DFT results

- Ca₂CdAsBi in Cmc2₁, No. 36: vdW-DF3-opt1 (remark: doubtful: the gap is so narrow that the bands may be inverted) m_e* 0.05 mₑ
- MgZn₃Se₃Te in Amm2, No. 38, neutral point defect Mg_Zn (next to 2 Se and 2 Te), 32 atoms per supercell: r2SCAN mean outward displacement of first-shell atoms from the defect site 0.087 Å, maximum displacement of a host atom from its unrelaxed position 0.105 Å
- K₂HgGeSe₄(100) surface in I4̄2m, No. 121, thickness t = 15.9 Å: PBEsol electron affinity (EA) 4.02 eV
- HfTaFe4 in F-43m: PBEsol DOS within ~0.4 eV of E_F 1.065 states/eV per atom, spin polarisation in the vicinity of the Fermi level -19.38 %, maximum local spin moment 1.676 μB
- Zr₁₀AlSn₅ in C2/m, No. 12, two solute atoms near each other: r2SCAN DOS within ~0.4 eV of E_F 0.567 states/eV per atom, binding energy E_b of the defect pair (negative for attraction) -0.013 eV
- LaRhAl₁₁ in P1̄, No. 2, neutral point defect V_Al (next to 9 Al, 2 La and 1 Rh), relative to the pure elements, supercell of 26 atoms: PBEsol formation energy 0.74 eV
- CaMgAu2, (10-10) film, about 9 Å thick (on the ordered crystal's own axes), with Pd for the outermost Au: HSEsol (remark: doubtful) DOS within ~0.2 eV of E_F 0.311 states/eV per atom
- NiSnBi, (112̄0) surface slab, film thickness ~8 Å, plane indexed on the ordered lattice, Sb replacing the outermost Sn atoms: optPBE-vdW WF 4.43 eV
- GdVO4, (100) film, about 7 Å thick, with S for the outermost O: HSE06 maximum local spin moment 6.931 μB
- SrTiSi₂O₇ in Cmcm, No. 63, point defect Fe_Ti, substitution level 1/4: PBEsol total magnetic moment per cell 4 μB, maximum local spin moment 2.775 μB
- Ca2Mg3Au2Ga in Cm: SevenNet-0 (machine-learned potential) G_VRH 12.73 GPa, isotropic Young's modulus in the Voigt–Reuss–Hill (VRH) scheme 35.02 GPa, Poisson's ratio (Hill) 0.375, polycrystalline P-wave velocity 3.395 km s⁻¹, polycrystalline shear wave velocity 1.518 km s⁻¹, Debye temperature from elastic constants 178.8 K
- NbRhSi in Pnma, Co substituting for Rh, 1 in 8: r2SCAN substitution energy 0.84 eV
- Pd₈ZnIn₂, (110) surface slab, thickness: approx. 12 Å, indexing: ordered cell: HISS DOS within ~0.2 eV of E_F 0.257 states/eV per atom
- Hf₂S in P6₃/mmc, No. 194: OFR2 DOS within ~0.4 eV of E_F 0.483 states/eV per atom
- Ni₃Al(100) surface in Pmmn, No. 59, thickness t = 4.0 Å: PBEsol E_surf 2.15 J m-2
- NaAu₃HfTe₄ in P4̄3m, No. 215, neutral point defect V_Te, 36 atoms per supercell: r2SCANh calculated max. energy gap near E_F 1.052 eV, calculated electronic gap between occupied and empty levels 1.052 eV
- Cu₂Al₅(110) surface in I4/mmm, No. 139, thickness t = 9.9 Å: HSEsol DOS within ~0.2 eV of E_F 0.323 states/eV per atom
- GaSe in P6̄m2, No. 187, point defect Ir_Ga (site 1 of 2), substitution level 1/16: r2SCAN+rVV10 (remark: doubtful) total magnetic moment per cell 0.222 μB, maximum local spin moment 0.133 μB
- Mn₄Pd₈MgInBi₂ in C2/m, No. 12: PBEsol+DMFT largest paramagnetic-state d-shell local moment at long times 3.984 μB, largest instantaneous d-shell magnetic moment 4.057 μB
- ordered Ga₀.₈Al₀.₂As in Imm2, No. 44: MACE-MPA-0 (machine-learned potential) volume per atom 23.6 Å3/atom
- BaSc4Al5 in P4/mmm: r2SCAN+rVV10 DOS within ~0.2 eV of E_F 0.500 states/eV per atom
- Sr5N2S2 in C2/m, (010) surface, 7.3 Å film: r2SCAN electron affinity (EA) 2.10 eV
- CaAl2B2O7 in R-3c: r2SCAN lattice constant a 4.829 Å, unit-cell edge length c 46.67 Å, density ρ 2.407 g/cm3, mean NN distance 1.535 Å, average distance from Al to its 4 nearest neighbors 1.753 Å [lab value: a = 4.81, c = 46.633 Å (single crystal, single-crystal X-ray diffraction)]
- Sc₃RuGa₃Ge₂ in P31m, No. 157, neutral point defect Ga_Ge, 54 atoms per supercell: HISS DOS within ~0.4 eV of E_F 0.177 states/eV per atom